With hybrid DFT (HSE06), we obtain for tetragonal CdIn$_2$S$_4$ (cadmium indium sulfide) (space group I-42m) a calculated band gap E$_g$ of 2.36 eV. Measurements on CdIn2S4 (Fd-3m) find a band gap of 2.2 eV (single crystal, 0 K, electrical measurements). Calculations on rhombohedral In$_4$ZnP$_4$S (space group R3m) with optB86b-vdW yield an electron effective mass m* of 0.06 m_0. With PET-OMat-S (machine-learned potential), we obtain for hexagonal Pd2Ge (space group P-62m) (-3% biaxial strain in the (0001) plane, other dimensions held) a lowest q = 0 optical phonon frequency ν$_{opt}$ (minus sign if imaginary) of 77.40 cm⁻¹. Calculations on monoclinic Ga$_5$InTe$_4$ (space group Cm) with DFT (PBEsol) yield a formation energy per atom of -0.17 eV/atom. Calculations on SrMn2Sb2 (space group P-3m1) (-2% biaxial strain in the (0001) plane) with AM05 (remark: not the ground state) yield a net magnetization of 1.29 Bohr magnetons per atom. Calculations on tetragonal Sn$_2$CdZnSb$_4$ (space group I-4) with PET-OMat-S (machine-learned potential) yield a formation energy per atom of -0.04 eV/atom. Calculations on rhombohedral CaGeTe$_2$ (space group R-3m) with PET-MAD-S 1.6 (machine-learned potential) yield a lowest q = 0 optical phonon frequency ν$_{opt}$ (minus sign if imaginary) of 64.67 cm⁻¹. Calculations on trigonal BeMgPH (space group P3m1) with DFT (r2SCAN) yield a V/N of 12.1 A^3/atom. Calculations on Zn2Hg2SSeTe2 (space group Cmm2) with DFT (PBEsol) yield a V/N of 27.3 A^3/atom. With TPSSh, we obtain for orthorhombic AlSc$_5$N$_6$ (space group Pmmm) a calculated band gap E$_g$ of 0.79 eV. With HSE12s, we obtain for hexagonal Sn$_2$Cu$_2$Co (space group P-6m2) a calculated band gap E$_g$ of 0.00 eV. With PET-OMAD-S (machine-learned potential), we obtain for c-hafnium(IV) nitride (-3% [110] uniaxial strain) a V/N of 10.3 A^3/atom. Measurements on unstrained Hf3N4 (I-43d) find a volume of 10.75 Å³/atom (diffraction). Calculations on tetragonal Al$_2$ZnW (space group I-4m2) ((001) biaxial strain, ε$_∥$ = +2%, ε$_⊥$ = 0) with SOGGA yield a lowest q = 0 optical phonon frequency ν$_{opt}$ (minus sign if imaginary) of 137.0 cm⁻¹. With MACE-MPA-0 (machine-learned potential), we obtain for rhombohedral AlIn$_3$Se$_6$ (space group R3) a formation energy per atom of -0.52 eV/atom. With rSCAN, we obtain for cubic W$_2$VMo (space group F-43m) a V/N of 15.2 A^3/atom. Calculations on monoclinic NiMg$_2$N$_2$ (space group C2/m) ((001) biaxial strain, ε$_∥$ = +3%, ε$_⊥$ = 0) with vdW-DF-cx (remark: doubtful: it relaxed to a cell whose proportions differ from the given one's by over 8%) yield a ΔE vs. the undeformed cell of 17.57 meV atom⁻¹ and an average of the two in-plane principal stresses (tension taken as positive) of 7.301 GPa. Calculations on Ca2IrNi (space group R3m) with r2SCAN+D3(BJ) yield a ρ of 5.256 g/cc, a mean nearest-neighbor separation of 2.668 angstrom, a unit-cell edge length a of 4.080 angstrom, a lattice parameter c of 21.76 angstrom and a ⟨d⟩ from the Ca site to its 6 NNs of 2.983 angstrom. Calculations on hexagonal Sc$_4$C$_2$SSe (space group P-6m2) with rVV10 yield a V/N of 16.2 A^3/atom. Calculations on hexagonal ZnZr$_2$ (space group P6$_3$/mmc) with hybrid DFT (HSE06) yield a formation energy per atom of -0.10 eV/atom. Calculations on tetragonal TiLi$_4$S$_4$ (space group I-42m) with HSE12s (remark: without LO-TO splitting) yield a maximum zone-center phonon frequency (no LO-TO splitting) of 509 cm⁻¹. Calculations on Hf3SnO8 (space group P2) with DFT (r2SCAN) yield a V/N of 12.2 A^3/atom. With DFT (r2SCAN), we obtain for Mg3Pt6CoNi2 (space group C2/m) a V/N of 14.2 A^3/atom. Calculations on orthorhombic AlZn$_2$Mn$_3$ (space group Cmmm) with r2SCAN+rVV10 yield a mean density of states in a window of roughly ±0.2 eV centred on E$_F$ of 0.525 states/eV per atom, a spin polarization ratio near the Fermi energy of -45.15 % and a maximum spin magnetic moment on a single atom of 3.425 Bohr magnetons. With SevenNet-0+D3(BJ) (machine-learned potential), we obtain for spinel ZnGa2O4 (space group Fd-3m) (+1.5% uniaxial strain along [110]) a ΔE vs. the undeformed cell of 1.314 meV atom⁻¹ and a uniaxial stress σ (positive in tension) of 2.631 GPa.